Calculated properties

Task: estimate the PBE result for a (111)-oriented B2 ScPt surface [Pm-3m].
Answer: surface energy 1.33 J/m2

Q: What does HSE (32% exact exchange) with Kumagai-Oba charge correction give for Sn in Al26Ga22N48 at +1% strain?
A: The (+/−) depth is 0.235 eV and the correlation energy U is -0.211 eV.

Q: What does HSE06+D3 give for TlScSe2 [P6_3/mmc]?
A: The calculated least direct gap is 1.99 eV and the density is 6.87 g/cm³.

Task: estimate the r2SCAN energies of spin-polarised determinants result for the negatively charged NV center in diamond with a cap germanium atom at a strain of (−1.75, +0.35, 0)%.
Answer: zero-spin state above the triplet 0.18 eV

Task: estimate the r2SCAN result for BaThSc2Si2 [P4/nmm].
Answer: magnetic moment 0.09 μB/atom

Task: estimate the r2SCAN result for Ca26AgS27 [I4/mmm] (remark: the magnetic order is undecided).
Answer: magnetic moment 0.02 μB/atom

Task: estimate the BEEF-vdW result for rock-salt ScSb [Fm-3m].
Answer: volume 25.9 Å³/atom
Experimentally, it has a volume of 25.14 Å³/atom (diffraction).

Q: What does r2SCAN give for TiAl3-type HfGa3?
A: The density is 9.59 g/cm³, the energy above competing phases is -37 meV/atom, the cohesive energy is 4.13 eV/atom and the states at Fermi level is 0.24 per eV per atom.

Q: What does r2SCAN+rVV10 give for MoSi2-type Hf2Cu [I4/mmm]?
A: The density is 12.71 g/cm³, the energy above competing phases is -51 meV/atom, the cohesive energy is 5.99 eV/atom and the states at Fermi level is 0.47 per eV per atom.

Task: estimate the r2SCAN result for NaLaSiSe4 [Ama2].
Answer: magnetic moment 0.00 μB/atom

Q: What does r2SCAN give for a (01-12)-oriented LaCuBeAs2 surface [P3m1]?
A: The surface energy is 0.59 J/m2.

Q: What does r2SCAN give for VCrB4 [Immm] (remark: the magnetic order is undecided)?
A: The largest atomic moment is 1.98 μB, the magnetisation is 0.00 T, the size of the spin polarisation at Fermi level is 0.0 % and the lead of parallel spins over the best other order is 0.0 meV per magnetic atom.

Q: What does VASP (PBEsol with hybrid band edges) give for CuI with 10^18.3 lithium dopant atoms per cubic centimetre, synthesized at 225 °C with the anion share set to 0.7?
A: The log10 of the holes per cm³ is 18.65 and the log10 of the compensating charge per cm³ is 16.85.

Task: estimate the HSE06 result for Zn3AsI3 [Pm].
Answer: calculated least direct gap 2.44 eV

Task: estimate the r2SCAN+rVV10 result for YAgS2 [I41md].
Answer: volume 21.6 Å³/atom

Task: estimate the PBEsol result for TiRe4OsN2 [P3m1].
Answer: volume 11.9 Å³/atom

Q: What does r2SCAN give for ErZrRu2 [P4/mmm]?
A: The density is 10.62 g/cm³, the energy above competing phases is -13 meV/atom and the states at Fermi level is 0.35 per eV per atom.

Q: What does PBE give for a (11-23)-oriented HgIn surface [R-3m]?
A: The work function is 3.92 eV.

Q: What does r2SCAN give for MgPd2 [Pnma]?
A: The calculated band gap is 0.00 eV.

Q: What does PBE give for Pt2Hg [Fd-3m]?
A: The magnetic moment is 0.00 μB/atom.

Q: What does r2SCAN give for Al4C3 [Fd-3m]?
A: The formation energy is -0.21 eV/atom.
When Al4C3 (rhombohedral, R-3m) is measured, the formation enthalpy is -49.5 kcal/mol.

Task: estimate the VASP (PBEsol with hybrid band edges) result for Al-doped 3C-SiC (10^18.05 cm⁻³) grown at 1400 °C with an anion share of 1.
Answer: log10 of the holes per cm³ 17.96, log10 of the compensating charge per cm³ 13.81, log10 of the solubility per cm³ 18.99 and supersaturation -0.529 eV

Q: What does PET-MAD, on structures that it relaxed and DFT didn't give for a (001)-oriented Ca2SmNi2 surface [C2/m] (remark: on (001), with the saddle 1.53 eV below the gas)?
A: The barrier to splitting gaseous N2 by a learned potential, which relaxed the structures is 0.00 eV.

Q: What does r2SCAN give for Ti3Ir9Pt6H2 [C222] (no spin)?
A: The volume is 13.6 Å³/atom.

Task: estimate the vdW-DF-cx result for Cs2SnO3 [Cmcm].
Answer: density 5.72 g/cm³ and energy above competing phases -56 meV/atom

Task: estimate the r2SCAN+rVV10 result for the (01-12) surface of CdI [P-3m1].
Answer: surface energy 0.21 J/m2

Task: estimate the VASP (PBEsol, Makov-Payne) result for fourfold-coordinated vacancy adjacent to Sn and Sc in Y2O3 at Δμ(O) = −3 eV.
Answer: depth of the first electron 2.60 eV and optical depth of the first electron 3.88 eV

Task: estimate the r2SCAN+rVV10 result for a (100)-oriented CuGaSnSe4 surface [I-4] (against: TiO2).
Answer: semilocal ionisation energy 5.88 eV and semilocal electron affinity 5.11 eV

Q: What does PBE give for a (010)-oriented MoSiB surface [Cmcm]?
A: The work function is 4.45 eV.

Task: estimate the r2SCAN+rVV10 result for Li3MgAlTe2Se2 [P2_1/c].
Answer: density 3.94 g/cm³ and cohesive energy 3.46 eV/atom

Task: estimate the PBEsol, at the ground state's structure result for SrAl2S4 [Cccm].
Answer: estimated depth of Ce³⁺'s 5d level below the conduction band 1.84 eV

Q: What does rev-vdW-DF2 give for LiSnOBr [P2_1/m]?
A: The volume is 21.0 Å³/atom.